DFT results

- Li2BaMg2Si2(01-12) slab (R-3m): r2SCAN+rVV10 surface formation energy 0.81 J/m^2
- LiCuNiMn3O8 (P213): r2SCAN+U net magnetic moment μ 0.50 μB/atom
- MgF2 (P2/m): r2SCAN+rVV10 V/N 11.1 Å3/atom [expt.: MgF2 (P42/mnm): volume = 10.88 Å³/atom (diffraction)]
- KW19N30 (P-62m): r²SCAN calculated density 11.21 g/cm^3, energy above the convex hull of competing phases 69 meV per atom, cohesive energy E_c 6.41 eV per atom, total DOS at the Fermi energy 0.14 per eV per atom
- cubic BaSnO3: DD-RSH-CAM with spin-orbit coupling computed bandgap difference (lowest direct − fundamental, DD-RSH-CAM) 0.33 eV
- KIn(SH)3 (R-3): r2SCAN+rVV10 V/N 22.2 Å3/atom
- Gd2NH3 (Pn-3m): r²SCAN largest atomic magnetic moment 6.86 μ_B, μ_0M 0.00 T, energy by which FM order is favored over the best competing order -2 meV per magnetic atom
- TiPt5Si (Cmcm): r²SCAN V/N 15.0 Å3/atom
- CaNi5 (P6/mmm), elements: metals: r²SCAN (remark: another defect is cheaper) ΔE for the lowest-energy site swap of two unlike atoms 3.56 eV
- HgScHf2N2 (P63/mmc): r²SCAN G 108 GPa, E 268 GPa
- Ac2SbTe (P4/mmm): r2SCAN+rVV10 G 29 GPa, E 75 GPa
- CuTcO4 (Pbcn): r2SCAN+U+rVV10 net magnetic moment μ 0.00 μB/atom
- RaBi2Te4 (Pnma): HSE06 computed energy gap 1.30 eV
- CeTh3O8 (R-3m): r²SCAN bulk modulus B_0 197 GPa
- AgScHf2S6 (P-31m): r2SCAN+rVV10 V/N 21.4 Å3/atom
- MgZn2N2(0001) slab (P-3m1): r²SCAN E_vac − E_VBM 3.58 eV